compound; symmetry; system; expt.; functional; remark; result
GaAlNBi; Pmm2; -; -; PBE+D3(BJ); -; mean density of states in a window of roughly ±0.2 eV centred on EF 0.353 states/eV per atom
SnWO₅; Pm; biaxially strained by +0.5% in the (001) plane; -; PBE0@PBE; -; calculated Eg^dir 3.329 eV
WNbO₄; P4̄2₁m; -; -; HSEsol; -; calculated energy band gap 0.00 eV
KNa₂AsO₄; I4̄2m; -; -; GGA-PBEsol; -; "G_VRH 20.49 GPa; isotropic Young's modulus in the Voigt–Reuss–Hill (VRH) scheme 53.06 GPa; elastic constant C11 100.4 GPa; elastic constant C12 22.37 GPa; elastic constant C13 33.61 GPa"
Co₂FeAl; Cmcm; -; -; EAM (force field); -; bulk modulus B0 142 GPa
Pt3Zn3Sn2; Pmm2; -; -; GGA-PBE; -; mean density of states in a window of roughly ±0.2 eV centred on EF 0.344 states/eV per atom
NaLiNb₂O₆; R3; biaxially strained by +1.5% in the (112̄0) plane; -; GGA-PBEsol; -; "lattice parameter c 14.01 Å; D_calc 4.469 g/cc; nearest-neighbor distance averaged over all atoms 1.953 Å; shortest Nb–X distance (X in the first shell) 1.873 Å; maximum first-shell Nb–neighbour separation r_max 2.168 Å; out-of-plane strain normal to (112̄0) -0.891 %"
zinc-blende GaN; -; -; "C11 = 285 GPa (4.7 K, picosecond acoustics); GaN (F-43m): Young's modulus = 293 GPa (film, Berkovich nanoindentation), C12 = 149 GPa (film, 515 nm, 295 K, surface Brillouin scattering), C44 = 157.7 GPa (film, 515 nm, 295 K, surface Brillouin scattering); GaN (P63mc): shear modulus = 118 GPa; GaN (wurtzite, P63mc): Poisson's ratio = 0.23"; DFT-LDA; -; "G_VRH 104.9 GPa; isotropic Young's modulus in the Voigt–Reuss–Hill (VRH) scheme 270.6 GPa; elastic constant C11 294.2 GPa; elastic constant C12 173.8 GPa; elastic constant C44 152.2 GPa; Hill-averaged Poisson ratio 0.289"
HfSn₃S₃Se₅; Pm; biaxially strained by -0.75% in the (001) plane; -; PBE+D3(BJ); -; calculated energy band gap 0.00 eV
Ba₂AlTaO₆; Fm3̄m; -; -; GGA-PBEsol; -; total (electronic + ionic) dielectric constant 22.9
Cd₄S₂TeSe; Pmm2; ordered, space group Pm, 62% unlike pairs; -; r²SCAN; -; "D_calc 5.237 g/cc; nearest-neighbor distance averaged over all atoms 2.612 Å"
ordered Sn₀.₂₅Si₀.₇₅O₂; C2; under an applied pressure of 10 GPa; -; SevenNet-0+D3(BJ) (machine-learned potential); -; V/N 11.2 A^3/atom
GdWVO6; P-31c; -; -; PBE+U; -; net magnetization 1.00 μB per atom
Tb₂Co₃P₅; Ibam; -; -; GGA-PBE; -; ΔEf -0.87 eV per atom
LaMg₄Si₃; P4/mmm; -; -; PET-OMAD-S (machine-learned potential); without LO-TO splitting; top zone-centre optical mode 415 cm-1
BaAgBi; P6₃/mmc; under an applied pressure of 1.5 GPa; BaAgBi (P63/mmc) at ambient pressure: volume = 32.17 Å³/atom (293 K, diffraction); PET-OMat-S (machine-learned potential); -; V/N 32.6 A^3/atom